| compound | symmetry | system | expt. | method | remark | result |
|---|---|---|---|---|---|---|
| CaLi$_{4}$P$_{2}$ | R$\bar{3}$m | - | - | DFT (r2SCAN) | - | density 1.859 g/cm³; mean nearest-neighbour distance 2.563 Å; cell parameter a 4.219 Å; c 22.57 Å; d$_{avg}$ (Li site to first-shell neighbours) 2.643 Å |
| W$_{3}$S$_{5}$Se | P3m1 | - | - | RS-DDH | - | calculated lowest direct band-gap energy E$_{dir}$ 1.755 eV |
| Na$_{2}$HgSiSe$_{4}$ | I$\bar{4}$2m | - | - | HISS | without LO-TO splitting | highest Γ-point phonon frequency 454 cm⁻¹ |
| Rb$_{3}$CdH$_{5}$ | I4/mcm | +2.4% biaxial strain in the (001) plane | - | hybrid DFT (HSE06) | - | calculated lowest direct band-gap energy E$_{dir}$ 4.239 eV |
| ordered Ga$_{0.8}$Al$_{0.2}$ | C2/m | - | - | DFT (r2SCAN) | without LO-TO splitting | highest Γ-point phonon frequency 214 cm⁻¹ |
| pyrite-type tin dioxide | - | - | - | PBEsol+D3 | - | softest optical mode frequency at q = 0 (negative if unstable) 72.90 cm⁻¹ |
| SnHfSi$_{2}$O$_{8}$ | Cmmm | - | - | DFT (r2SCAN) | - | calculated band gap 3.65 eV |
| SrMgAu$_{2}$In$_{2}$ | P$\bar{3}$m1 | - | - | optPBE-vdW | - | ΔE$_{f}$ -0.53 eV atom⁻¹ |
| B1 zirconium carbide | - | - | volume 12.98 Å³/atom (298 K, diffraction) | MS2 | - | V/N 13.0 Å³/atom |
| Sc$_{6}$Co$_{2}$Ni$_{3}$Pt | I4mm | - | - | PBEsol+DMFT | - | highest long-lived on-site d-electron moment in the paramagnetic (PM) phase 0.296 Bohr magnetons; highest instantaneous on-site magnetic moment of the d electrons 1.430 Bohr magnetons; quasiparticle mass enhancement 1/Z 1.316 |
| Sr$_{3}$TiAl$_{2}$O$_{9}$ | P$\bar{3}$m1 | +1% biaxial strain in the (0001) plane | - | SG4 | - | V/N 11.4 Å³/atom |
| BiInF$_{6}$ | R$\bar{3}$ | - | - | DFT (r2SCAN) | - | low-frequency dielectric constant 8.4 |
| InScCu$_{2}$O$_{2}$Te$_{2}$ | P4mm | at 15 GPa | - | HSEsol | - | calculated band gap 0.00 eV |
| KSePS | Cc | - | - | AM05 | - | calculated band gap 1.65 eV |
| ordered Sr$_{0.5}$Ca$_{0.5}$O | I4$_{1}$/amd | - | - | SevenNet-l3i5 (machine-learned potential) | - | V/N 15.9 Å³/atom |
| Rb2K3AgO2Te | Pmm2 | +3% biaxial strain in the (100) plane | - | DFT (r2SCAN) | - | E$_{strain}$ 8.519 meV atom⁻¹; mean in-plane stress (negative in compression) 1.340 GPa |
| PtPd2Ga | Fmmm | - | - | DFT (PBEsol) | - | B$_{0}$ 201 GPa |
| MnCo2Pd | P4mm | at 3 GPa | - | PBEsol+SOC | - | net magnetic moment μ 1.84 Bohr magnetons per atom |
| NiAgIn$_{4}$ | P4/mmm | - | - | hybrid DFT (HSE06) | - | B$_{0}$ 66 GPa |
| SrPtO$_{3}$ | Imma | +1% biaxial strain in the (100) plane | - | hybrid DFT (HSE06) | - | calculated band gap 1.44 eV |
| Ga$_{2}$Al$_{2}$N$_{3}$Sb | C2 | - | - | r²SCAN+D3(BJ) | doubtful: it includes the strain energy of another functional's geometry | ΔE$_{f}$ -0.49 eV atom⁻¹ |
| Al$_{4}$N$_{3}$P | Pm | -1.5% biaxial strain in the (001) plane | - | DFT (r2SCAN) | - | E$_{strain}$ 5.483 meV atom⁻¹; mean in-plane stress (negative in compression) -4.752 GPa |
| Mg$_{2}$HfZrAu$_{4}$ | P4/mmm | - | - | PET-MAD-S 1.6 (machine-learned potential) | - | B$_{0}$ 87 GPa |
| Al$_{3}$AsSb$_{2}$ | P3m1 | at 1 GPa | - | PBEsol+D3(BJ)+SOC | - | calculated lowest direct band-gap energy E$_{dir}$ 0.207 eV |
| YZnCuSi$_{2}$ | I$\bar{4}$m2 | - | - | MS2 | - | density of electronic states g(E) within roughly 0.2 eV on either side of the Fermi level 0.284 states/eV per atom |
| In$_{2}$AlAsSb$_{2}$ | I$\bar{4}$m2 | +4.5% biaxial strain in the (001) plane | - | DFT (r2SCAN) | - | ε$_{⊥}$ (normal to the (001) plane) -4.788 % |
| Ga$_{3}$BP$_{4}$ | Pmm2 | - | - | GFN1-xTB (tight binding) | - | G$_{H}$ 44.09 GPa; Young's modulus (Voigt–Reuss–Hill average) 111.9 GPa; Poisson's ratio from the Hill-averaged bulk and shear moduli 0.269; Vickers hardness (empirical model) 6.657 GPa; polycrystalline longitudinal elastic wave velocity v$_{l}$ 6.210 km s⁻¹; polycrystalline shear wave velocity 3.490 km s⁻¹ |
| SnPtGe | F$\bar{4}$3m | on the lattice of SnCoGe | - | DFT (PBEsol) | - | density of electronic states g(E) within roughly 0.2 eV on either side of the Fermi level 0.384 states/eV per atom; ⟨v$_{F}$⟩ 6.928 10⁵ m/s; isotropically averaged Drude plasma energy 5.716 eV; direction-averaged ρλ 12.95 10⁻¹⁶ Ω m² |
| Cu$_{2}$ZnPbSe$_{4}$ | I$\bar{4}$ | - | - | DFT (PBEsol) | - | ΔE$_{f}$ -0.29 eV atom⁻¹ |
| ordered Rb$_{2}$S$_{0.5}$Se$_{0.5}$ | R$\bar{3}$m | on the lattice of K4SSe | - | DFT-LDA | - | calculated band gap 1.93 eV |
| K$_{2}$Tl$_{3}$InBr$_{6}$ | C2 | +1.5% biaxial strain in the (001) plane | - | DFT (r2SCAN) | - | V/N 37.1 Å³/atom |
| CsKPt3Se4 | Fmm2 | - | - | SevenNet-l3i5 (machine-learned potential) | - | polycrystalline shear wave velocity 0.828 km s⁻¹; Debye temperature Θ$_{D}$ from the average sound velocity 88.56 K |